Computed values

1. YTa<sub>3</sub>S<sub>6</sub> (No. 182): r2SCAN+rVV10 magnetic moment per atom 0.00 μB/atom
2. Co2TaAl (Fm-3m): DFT (r2SCAN) magnetic moment per atom 0.50 μB/atom [lab value: saturation moment per atom 0.375 μB]
3. Mg<sub>2</sub>SnGeP<sub>4</sub> (No. 82): hybrid DFT (HSE06) magnetic moment per atom 0.00 μB/atom
4. Pt<sub>3</sub>Si<sub>4</sub> (No. 62): DFT (r2SCAN) magnetic moment per atom 0.00 μB/atom
5. CoTiN2 (C2/m): DFT (r2SCAN) (remark: the magnetic order is undecided) magnetic moment per atom 0.00 μB/atom
6. V<sub>3</sub>Be<sub>7</sub>Si<sub>2</sub> (No. 160): DFT (r2SCAN) magnetic moment per atom 0.00 μB/atom
7. ZrNbCN (No. 129): DFT (r2SCAN) magnetic moment per atom 0.00 μB/atom
8. Ca<sub>4</sub>SnTe<sub>5</sub> (No. 87): r2SCAN+rVV10 magnetic moment per atom 0.00 μB/atom
9. CaOs<sub>3</sub>PdSb<sub>12</sub> (No. 148): DFT (r2SCAN) magnetic moment per atom 0.00 μB/atom
10. HfSBr (No. 160): r2SCAN+rVV10 (remark: the magnetic order is undecided) magnetic moment per atom 0.27 μB/atom
11. RbLi2ErCl6 (P312): r2SCAN+rVV10 (remark: 4f moments left out) magnetic moment per atom 0.00 μB/atom
12. ZnGa (No. 109): DFT (r2SCAN) magnetic moment per atom 0.00 μB/atom
13. Mg<sub>4</sub>CuAg<sub>3</sub>Sb<sub>4</sub> (No. 215): r2SCANh magnetic moment per atom 0.00 μB/atom
14. Sr<sub>2</sub>Ag<sub>4</sub>Nb<sub>3</sub>O<sub>10</sub> (No. 111): r2SCAN+rVV10 magnetic moment per atom 0.00 μB/atom
15. Li2HfV6N9 (P63/mcm): DFT (r2SCAN) (remark: the magnetic order is undecided) magnetic moment per atom 0.00 μB/atom
16. CuAu<sub>2</sub>TaTe<sub>4</sub> (No. 111): DFT (r2SCAN) magnetic moment per atom 0.00 μB/atom
17. Zn<sub>4</sub>Ga<sub>5</sub>Al<sub>3</sub>O<sub>16</sub> (No. 166): DFT (r2SCAN) magnetic moment per atom 0.00 μB/atom
18. Gd<sub>9</sub>Ti<sub>6</sub>NbO<sub>28</sub> (No. 6): DFT (r2SCAN) (remark: the magnetic order is undecided) magnetic moment per atom 0.16 μB/atom
19. Na<sub>4</sub>NiO<sub>3</sub> (No. 9): r2SCAN+U (remark: the magnetic order is undecided) magnetic moment per atom 0.25 μB/atom
20. Mg<sub>3</sub>In<sub>3</sub>Ge<sub>2</sub> (No. 193): DFT (r2SCAN) magnetic moment per atom 0.00 μB/atom
21. InSbSi<sub>2</sub>Te<sub>6</sub> (No. 146): r2SCAN+rVV10 magnetic moment per atom 0.00 μB/atom
22. Fr<sub>4</sub>Pd (No. 63): r2SCAN+rVV10 magnetic moment per atom 0.00 μB/atom
23. NiP<sub>4</sub>F<sub>12</sub> (No. 217): r2SCAN+rVV10 magnetic moment per atom 0.00 μB/atom
24. Zr<sub>4</sub>ON<sub>3</sub> (No. 221): DFT (r2SCAN) magnetic moment per atom 0.00 μB/atom
25. SrLa<sub>2</sub>C<sub>6</sub> (No. 166): DFT (r2SCAN) magnetic moment per atom 0.00 μB/atom
26. Y<sub>2</sub>PaFe<sub>2</sub> (No. 15): DFT (r2SCAN) magnetic moment per atom 0.00 μB/atom
27. cubic NiP2 (Pa-3): DFT (r2SCAN) magnetic moment per atom 0.00 μB/atom
28. aluminum chloride (Fddd): DFT (r2SCAN) magnetic moment per atom 0.00 μB/atom
29. SrV<sub>2</sub>O<sub>4</sub> (No. 14): r2SCAN+U magnetic moment per atom 0.00 μB/atom
30. Pb<sub>5</sub>Bi<sub>3</sub> (No. 65): r2SCAN+rVV10 magnetic moment per atom 0.00 μB/atom
31. Ti<sub>2</sub>MoGeC (No. 63): DFT (PBEsol) magnetic moment per atom 0.00 μB/atom
32. Ti<sub>3</sub>O<sub>5</sub> (trititanium pentaoxide) (No. 9): r2SCAN+U magnetic moment per atom 0.00 μB/atom